First-principles data

formula	space group	functional	result	experiment
TeSe<sub>4</sub>	No. 9	GW (G0W0@r2SCAN)	computed smallest direct gap 1.42 eV; quasiparticle weight at the valence band maximum 0.72; quasiparticle renormalization factor Z at the CBM 0.73; computed band gap with SOC 1.21 eV; computed spin-orbit-corrected direct band-gap energy 1.29 eV	TeSe4 (amorphous): optical gap 1.48 eV (film, 298 K, Tauc plot); Te0.2Se0.8 (alloy, P3121): band gap 1.53 eV (film, transmittance and reflectance)
Sc<sub>2</sub>S<sub>3</sub>	No. 70	GW (G0W0@r2SCAN)	computed smallest direct gap 2.53 eV; quasiparticle weight at the valence band maximum 0.76; quasiparticle renormalization factor Z at the CBM 0.76	band gap 2.8 eV